First-principles data

Mg3CdSSeTe2 (Cm) was studied in r²SCAN, where its mass density equals 3.907 g/cm3, its average nearest-neighbor distance equals 2.586 Å, its a-axis lattice constant equals 8.752 Å, its b equals 8.735 Å, its unit-cell edge length c equals 7.532 Å and its β (conventional cell) equals 125.5 °.
MgSc2O4 (Cmce) was studied in HSE, where its mass density equals 3.672 g/cm3, its average nearest-neighbor distance equals 1.979 Å, its a-axis lattice constant equals 5.517 Å, its b equals 11.06 Å, its unit-cell edge length c equals 5.281 Å and its mean bond length between the Sc site and its 8 nearest neighbours equals 2.514 Å.
InGaBAs3 (Cm) was studied in r²SCAN, where its mass density equals 5.536 g/cm3, its average nearest-neighbor distance equals 2.249 Å, its a-axis lattice constant equals 12.93 Å, its b equals 3.849 Å, its unit-cell edge length c equals 5.621 Å and its β (conventional cell) equals 115.7 °.
NaRhSe2 (R3m) was studied in HSE, where its mass density equals 5.323 g/cm3, its average nearest-neighbor distance equals 2.579 Å, its a-axis lattice constant equals 3.761 Å, its unit-cell edge length c equals 21.69 Å and its mean bond length between the Na site and its 5 nearest neighbours equals 2.940 Å.
TaNi2Si2 (I4/mmm) was studied in r²SCAN, where its mass density equals 9.307 g/cm3, its average nearest-neighbor distance equals 2.338 Å, its a-axis lattice constant equals 3.575 Å, its unit-cell edge length c equals 9.895 Å and its mean bond length between the Ta site and its 16 nearest neighbours equals 2.914 Å.
Within r²SCAN, Y2AsN (P4/mmm) is found to have a mass density of 5.532 g/cm3, an average nearest-neighbor distance of 2.710 Å, an average bond length from N to its 6 closest atoms of 2.715 Å and an average bond length from As to its 6 closest atoms of 2.715 Å.
Within r²SCAN, PdAg3Zn4 (P4/mmm) is found to have a mass density of 9.490 g/cm3, an average nearest-neighbor distance of 2.684 Å, an a-axis lattice constant of 3.102 Å, a unit-cell edge length c of 12.58 Å and a mean radius of the first coordination shell around the silver site of 2.855 Å.
rock-salt CaO (Fm-3m) (+1.5% uniaxial strain along [110]) was studied in r²SCAN, where its mass density equals 3.321 g/cm3, its average nearest-neighbor distance equals 2.398 Å, its minimum first-shell coordination distance d_min of Ca equals 2.398 Å, its distance from Ca to its farthest first-shell neighbor equals 2.418 Å and its mean lateral strain ε_lat equals -0.325 %. Measurements on unstrained CaO (rock salt, Fm-3m) find a density of 3.346 g/cm³ (298 K, X-ray density).
Within r²SCAN, Zn2Sb2O7 (C2/m) is found to have a mass density of 5.165 g/cm3, an average nearest-neighbor distance of 1.923 Å, an a-axis lattice constant of 6.235 Å, a b of 9.524 Å, a unit-cell edge length c of 5.278 Å and a β (conventional cell) of 93.90 °.
Within GGA-PBEsol, HgSc4Sb4S (R3m) is found to have a mass density of 4.564 g/cm3, an average nearest-neighbor distance of 2.712 Å, an a-axis lattice constant of 4.498 Å, a unit-cell edge length c of 56.03 Å and a mean bond length between the Sc site and its 4 nearest neighbours of 2.786 Å.
Within HSE, sodium metazirconate (Cmmm) is found to have a mass density of 3.972 g/cm3, an average nearest-neighbor distance of 2.161 Å, an a-axis lattice constant of 4.361 Å, a b of 10.91 Å, a unit-cell edge length c of 3.255 Å and a mean bond length between the Na site and its 5 nearest neighbours of 2.313 Å. Experimentally, Na2ZrO3 (hexagonal) has a density of 4 g/cm³.
Ba3P2Se8 (R-3m) was studied in r²SCAN, where its mass density equals 4.781 g/cm3, its average nearest-neighbor distance equals 2.441 Å, its a-axis lattice constant equals 6.953 Å, its unit-cell edge length c equals 27.52 Å and its mean radius of the first coordination shell around the selenium site equals 2.195 Å.
Within HSE, ScNbS4 (P2/c) is found to have a mass density of 3.645 g/cm3, an average nearest-neighbor distance of 2.427 Å, an a-axis lattice constant of 6.176 Å, a b of 6.352 Å, a unit-cell edge length c of 6.418 Å and a β (conventional cell) of 105.7 °.
Within r²SCAN, YAlTe3 (P21/m) is found to have a mass density of 4.574 g/cm3, an average nearest-neighbor distance of 2.765 Å, an a-axis lattice constant of 8.024 Å, a b of 4.234 Å, a unit-cell edge length c of 10.66 Å and a β (conventional cell) of 90.79 °.
Within GGA-PBEsol, AgSn (Pmma) is found to have a mass density of 8.901 g/cm3, an average nearest-neighbor distance of 2.971 Å, an a-axis lattice constant of 5.126 Å, a b of 3.207 Å, a unit-cell edge length c of 5.143 Å and a mean bond length between the Sn site and its 12 nearest neighbours of 3.118 Å.
Ta3NbAu (Cm) was studied in r²SCAN, where its mass density equals 15.47 g/cm3, its average nearest-neighbor distance equals 2.828 Å, its a-axis lattice constant equals 10.11 Å, its b equals 3.484 Å, its unit-cell edge length c equals 7.136 Å and its β (conventional cell) equals 134.7 °.
NdNiSi3 (I4mm) was studied in GGA-PBEsol, where its mass density equals 6.031 g/cm3, its average nearest-neighbor distance equals 2.415 Å, its a-axis lattice constant equals 4.101 Å, its unit-cell edge length c equals 9.406 Å and its mean bond length between the Ni site and its 5 nearest neighbours equals 2.271 Å.
Within r²SCAN, K3Al2GaSb3H3 (Cm) is found to have a mass density of 3.246 g/cm3, an average nearest-neighbor distance of 2.180 Å, an a-axis lattice constant of 7.527 Å, a b of 13.04 Å, a unit-cell edge length c of 6.830 Å and a β (conventional cell) of 111.6 °.
Within r²SCAN, half-Heusler LuPtBi (F-43m) is found to have a mass density of 13.21 g/cm3, an average nearest-neighbor distance of 2.870 Å, an a-axis lattice constant of 6.628 Å and a mean bond length between the Lu site and its 4 nearest neighbours of 2.870 Å. As measured, it has a = 6.578 Å (single crystal, X-ray diffraction).
Within r²SCAN, Y3CuO6 (P2/m) is found to have a mass density of 5.603 g/cm3, an average nearest-neighbor distance of 2.021 Å, an a-axis lattice constant of 3.685 Å, a b of 5.374 Å, a unit-cell edge length c of 6.563 Å and a β (conventional cell) of 103.6 °.
Within r²SCAN, NaAuZn2Sn (I4mm) is found to have a mass density of 7.571 g/cm3, an average nearest-neighbor distance of 2.734 Å, an a-axis lattice constant of 4.033 Å, a unit-cell edge length c of 12.66 Å and a mean bond length between the Na site and its 16 nearest neighbours of 3.448 Å.
Within r²SCAN, TaTi3CN (Cm) is found to have a mass density of 7.456 g/cm3, an average nearest-neighbor distance of 2.091 Å, an a-axis lattice constant of 9.756 Å, a b of 3.043 Å, a unit-cell edge length c of 5.322 Å and a β (conventional cell) of 98.79 °.
ScCoSi (P4/nmm) was studied in GGA-PBEsol, where its mass density equals 4.952 g/cm3, its average nearest-neighbor distance equals 2.444 Å, its a-axis lattice constant equals 3.751 Å, its unit-cell edge length c equals 6.290 Å and its mean bond length between the Sc site and its 9 nearest neighbours equals 2.775 Å.
Within HSE, Sc2NaCuO4 (R-3m) (superlattice, 1/1 stacking) is found to have a mass density of 3.689 g/cm3, an average nearest-neighbor distance of 2.007 Å, an a-axis lattice constant of 3.225 Å, a unit-cell edge length c of 36.05 Å, an average bond length from Cu to its 2 closest atoms of 1.837 Å and an average bond length from Na to its 2 closest atoms of 2.102 Å.